Computed values

At the r²SCAN level, LaYRh₂In₄ (Amm2, No. 38) ((1,1) superlattice) shows an atomic volume of 22.5 Å3/atom.

According to PBEsol, AgCuGa₂Se₂Te₂ (C2, No. 5) has an atomic volume of 25.5 Å3/atom.

At the PET-MAD-S 1.6 (machine-learned potential) level, SnTe (P6₃/mmc, No. 194) shows an atomic volume of 33.1 Å3/atom. Measurements on SnTe (Fm-3m) find a volume of 31.55 Å³/atom (diffraction).

At the PBEsol level, Pt2Mg3Ag3 (R-3m) (1 + 1 superlattice) shows an atomic volume of 16.4 Å3/atom.

According to PET-OMat-S (machine-learned potential), InN (P4₂/mnm, No. 136) has an atomic volume of 16.8 Å3/atom. In experiments on InN (P63mc), the volume is 15.39 Å³/atom (diffraction).

At the PBEsol level, AgCuAuI₄ (I4̄, No. 82) shows an atomic volume of 31.6 Å3/atom.

At the PBEsol level, Rb4CuAgP2 (Amm2) (2 + 2 superlattice) shows an atomic volume of 29.1 Å3/atom.

According to r2SCAN+D3(BJ), TaTe₂ (P6̄m2, No. 187) has an atomic volume of 27.0 Å3/atom. Measurements on TaTe2 (C2/m) find a volume of 26.32 Å³/atom (diffraction).